Simulation summary

| crystal | space group | system | theory | volume [Å³/atom] | experiment |
|---|---|---|---|---|---|
| FeCo5Zn2 | I4/mmm | - | DFT (PBEsol) | 11.1 | - |
| carbon dioxide | Pa-3 | at 1 GPa | r2SCAN+D4 | 12.6 | CO2 (Pa-3) at ambient pressure: volume 14.82 Å³/atom (150 K, diffraction) |
| BaSrPbF6 | Imm2 | - | PET-OMat-S (machine-learned potential) | 18.4 | - |
| Zr2Te | Cmcm | - | DFT (PBEsol) | 21.5 | - |
| InAl2Ga2N3As2 | Cm | - | DFT (PBEsol) | 15.8 | - |
| BaRh3Zn2 | P6/mmm | (0001) in-plane biaxial strain of -3.6% | DFT-LDA | 16.4 | - |
| Ti2Mo5Co | Pmmm | uniaxially strained by +3% along [100] | DFT (PBEsol) | 14.8 | - |
| Sc3CuGa3Ge2 | P-62m | - | DFT (PBEsol) | 16.8 | - |
| Ga5Al3Se7S | P3m1 | at 1 GPa | rev-vdW-DF2 | 23.8 | - |
| hexagonal GaTe | P63/mmc | at 8 GPa | DFT-LDA | 25.0 | GaTe (C2/m) at ambient pressure: volume 29.94 Å³/atom (diffraction) |
| Sn4Ge2S3Te3 | P2/m | at 3 GPa | r2SCAN meta-GGA | 25.7 | - |
| WMoSe4 | Amm2 | - | HSE06+D3 | 20.3 | - |
| KBaMo6Se6 | P-6 | - | r2SCAN+SOC | 22.9 | - |
| KB2AsO6 | R-3 | - | r2SCAN meta-GGA | 11.5 | - |
| PbNbO3 | Pm-3m | - | r2SCAN meta-GGA | 13.4 | - |
| InGa3Al4N8 | P3m1 | uniaxially strained by +0.75% along [0001] | DFT (PBEsol) | 11.4 | - |
| 2H-YCuO2 | P63/mmc | -2.4% biaxial strain in the (10-10) plane | r2SCAN meta-GGA | 14.9 | - |
| Sn3Ge | I-42d | - | r2SCAN meta-GGA | 25.4 | - |
| Hf3ZrS5Te3 | P3m1 | - | optB88-vdW | 25.7 | - |
| YSc4Ir5 | P4/mmm | (001) in-plane biaxial strain of +1.6% | DFT (PBEsol) | 17.1 | - |
| MgCd5Se3Te3 | Pm | - | WC | 30.5 | - |
| layered perovskite Sr2RuO4 | I4/mmm | at 15 GPa | MS1 | 12.7 | Sr2RuO4 (I4/mmm) at ambient pressure: volume 13.60 Å³/atom (diffraction) |
| Lu2NBi | P4/nmm | - | HSE06 hybrid DFT | 22.0 | - |
| Rb2HgF6 | Fm-3m | uniaxially strained by -0.8% along [001] | PET-OMat-S (machine-learned potential) | 19.8 | - |
| Pt5CuP | P4/mmm | - | MS1 | 14.4 | - |
| Mg2CdZnTe4 | P-4m2 | - | PET-OMat-S+D3(BJ) (machine-learned potential) | 32.2 | - |
| ZrPt3Se6Te2 | P3m1 | - | r2SCAN+rVV10 | 23.4 | - |
| RbAlPH | P6_3mc | - | r2SCAN meta-GGA | 21.7 | - |
| Mg2GeO4 | Fd-3m | at 2.5 GPa | MACE-MPA-0+D3(BJ) (machine-learned potential) | 10.1 | Mg2GeO4 (Fd-3m) at ambient pressure: volume 10.01 Å³/atom (diffraction) |
| LuScC3N6 | R3 | - | MACE-MPA-0 (machine-learned potential) | 14.7 | - |
| MgHgZn2TeSe3 | Cm | - | PET-OMat-S (machine-learned potential) | 27.6 | - |
| C6H6N2O5 | P2_1/c | at 1 GPa | HSE06+D3 | 9.4 | C6H6N2O5 (P21/c) at ambient pressure: volume 10.14 Å³/atom (150 K, diffraction) |